Simulation summary

WSiC2 in P63mc, -1.5% uniaxial strain along [0001] by DFT (PBE) -> mean atomic volume 11.7 Å3/atom
Ni8CoFe3 in P2/m by DFT-LDA -> mean atomic volume 10.2 Å3/atom
ordered AlP0.5Sb0.5 in R3m by LAK -> mean atomic volume 25.4 Å3/atom
MoTaZr2C4 in C2/m, -3% biaxial strain in the (100) plane by DFT (PBE) -> mean atomic volume 11.3 Å3/atom
NbAlMg2O6 in R3, R3 order with 23% unlike pairs by PET-OMat-S (machine-learned potential) -> mean atomic volume 10.6 Å3/atom
Ni3PdSiGe3 in Pm by MACE-MPA-0 (machine-learned potential) -> mean atomic volume 13.9 Å3/atom
ordered Hf0.25Ti0.75O2 in P-42m by SevenNet-l3i5 (machine-learned potential) -> mean atomic volume 10.3 Å3/atom
CaAuBi in F-43m by r2SCAN meta-GGA -> mean atomic volume 27.6 Å3/atom; vs measured: volume 26.80 Å³/atom (diffraction)
Mo2W in Fmmm, +1.5% uniaxial strain along [001] by EAM (force field) -> mean atomic volume 15.9 Å3/atom
PbSiAs2 in R3m by DFT (PBEsol) -> mean atomic volume 26.8 Å3/atom
Fe (iron) in Im-3m by DFT (PBEsol) -> mean atomic volume 10.8 Å3/atom; vs measured: volume 11.77 Å³/atom (300 K, diffraction)
La2CoIn5Ga5 in I-4m2, +1% biaxial strain in the (100) plane by PET-OMat-S (machine-learned potential) -> mean atomic volume 24.2 Å3/atom
Li5SbO5 in C2/m by DFT (PBE) -> mean atomic volume 10.0 Å3/atom; vs measured: volume 9.64 Å³/atom (diffraction)
Sn2SbS2I3 in Cmcm, +1% biaxial strain in the (010) plane by rev-vdW-DF2 -> mean atomic volume 30.5 Å3/atom
NbZr2Sr3O9 in P-3m1 by DFT (PBE) -> mean atomic volume 14.1 Å3/atom
Ga4Cu4Gd2Ho in C2/m by PBE+U -> mean atomic volume 18.6 Å3/atom